Simulation summary

HfZrSi2 (P2_1/m), (100) surface, d_slab = 15.9 Å; MACE-MPA-0 (machine-learned potential); surface formation energy 1.9 J/m²
hexagonal α-Al2S3, neutral O_{i}, 30-atom cell, Al-rich growth conditions; r²SCAN (remark: doubtful: it includes the strain energy of another functional's geometry); E_form -1.5 eV
Cd3Hg3S3TeSe2 (P31m); PET-OMAD-S (machine-learned potential); G_VRH 13.73 GPa; VRH-averaged elastic modulus E 37.86 GPa; maximum zone-centre phonon frequency ω_max of the modelled cell 258.8 cm⁻¹; mixing energy relative to CdHgSTe and CdHgSSe in the P3m1 structure -0.275 meV per atom; Poisson's ratio (Voigt–Reuss–Hill average) 0.379; v_L (polycrystal) 3.263 km s⁻¹
Sc3CdC (Pm-3m); GGA-PBEsol (remark: doubtful); electronic DOS in a window of about ±0.4 eV centered on the Fermi energy 0.902 states/eV per atom
CoFe (Imma), (001) surface, 4.0 Å film; GGA-PBEsol; surface formation energy 2.5 J/m²
Ga3AlN4 (P3m1), (11-20) surface, d_slab = 4.7 Å; MACE-MPA-0 (machine-learned potential); surface formation energy 1.7 J/m²
NiAs-type PtSb, (10-10) surface, d_slab = 14.6 Å; WC (remark: doubtful: it includes the strain energy of another functional's geometry); surface formation energy 0.9 J/m²
WSeS (P-6m2), Cl_{Se} (site 1 of 2), 25% Cl-doped; PBE0 (remark: doubtful); total spin moment per cell 0.111 μ_B; maximum atom-resolved spin moment 0.090 μ_B
SnSSe (P3m1), Cl_{Se} (site 1 of 2), 1 out of 8; PBE+D3(BJ); unit-cell parameter a 3.760 Å; c lattice constant 11.81 Å; mean dopant–neighbour distance over the 3 closest atoms 2.785 Å; volumetric strain based on volume per atom -0.047 %
Co2CuAl (C2/c); optB86b-vdW (remark: doubtful: it includes the strain energy of another functional's geometry); heat of formation -0.1 eV per atom
AgLiS (Cmcm), (100) surface, d_slab = 6.8 Å; PBE0@PBE; E_vac − E_VBM 6.1 eV
6H-CdI2 (P-3m1), nanosheet, number of layers: 4; PET-OMat-S+D3(BJ) (machine-learned potential); cleavage energy 0.2 J/m²
GaB2N3 (Imm2); GGA-PBEsol; heat of formation -0.9 eV per atom
InAlSb2 (P-4m2), neutral V_{In}, pure-element reservoirs, 32-atom supercell; LDA (remark: doubtful); E_form 2.5 eV
VMo2NbO8 (Pmmm), Bi substituting for Mo (site 1 of 2), 25% Bi; AM05 (remark: doubtful); total spin moment per cell 4.906 μ_B
orthorhombic NaO4Cl (Cmcm), (001) surface, 3.6 Å film; MACE-MPA-0 (machine-learned potential); surface formation energy 0.2 J/m²
Sn2GeSe6 (C2/m); PBE+D3(BJ); mean interlayer distance 6.007 Å
HfO2 (Pbca), (001) surface, d_slab = 5.1 Å; optB88-vdW (remark: doubtful: it includes the strain energy of another functional's geometry); surface formation energy 2.0 J/m²
Ga3PAsSb (Imm2), (100) surface, 8.2 Å film; WC; E_vac − E_VBM 4.7 eV
ZrTiO4, (100)-cut slab, approx. thickness 10 Å, S instead of the outermost O; HSE; calculated smallest direct gap 3.812 eV
GaAlInN3 (P3m1), C_{N} (next to 3 Ga and 3 In), 8.33% C-doped; GGA-PBEsol (remark: doubtful); total spin moment per cell 0.247 μ_B; maximum atom-resolved spin moment 0.062 μ_B
CuSe (P4/nmm), nanosheet, number of layers: 2; PBE+D3(BJ); average nearest-neighbor distance 2.426 Å; height difference Δz between the highest and lowest atoms 8.548 Å; mean interlayer distance 5.362 Å
InGaN2 (Pmc2_1), (010) surface, d_slab = 5.9 Å; HSE06@PBE; calculated smallest direct gap 1.735 eV [experimental value: In0.5Ga0.5N (alloy, wurtzite, P63mc): band gap 1.75 eV (film, 295 K, optical absorption)]
ThSc3As4 (Pm-3m); LDA (VWN); electronic DOS in a window of about ±0.4 eV centered on the Fermi energy 0.294 states/eV per atom
InAl4P3As2 (R3m), neutral As-on-P antisite (next to 4 Al), 40-atom cell, from the pure elements; AM05 (remark: doubtful: it includes the strain energy of another functional's geometry); E_form 0.2 eV
Li2BaSi (Pmmn), neutral Ba vacancy, 32-atom cell, from the pure elements; GGA-PBE; E_form 2.2 eV
corundum-type Ti2O3 (R-3c); LDA (remark: doubtful: it includes the strain energy of another functional's geometry); heat of formation -3.3 eV per atom [experimental value: formation enthalpy -1520.8 kJ/mol (s-A (low-temperature), 298 K)]
Cu3Au-type Pd3Sn, (111) surface, d_slab = 11.5 Å; r²SCAN; surface formation energy 1.3 J/m²
MgZnO2 (R-3m), (11-20) surface, 6.0 Å film; GGA-PBE; E_vac − E_CBM 3.9 eV
AgCu2Cl3 (I-4m2); GGA-PBEsol; average volume per atom 21 Å^3/atom
rock-salt ScN (Fm-3m); GGA-PBEsol; average volume per atom 11 Å^3/atom [experimental value: volume 10.94 Å³/atom (diffraction)]
In4Sb3As (P-43m); r2SCAN+D4; heat of formation -0.2 eV per atom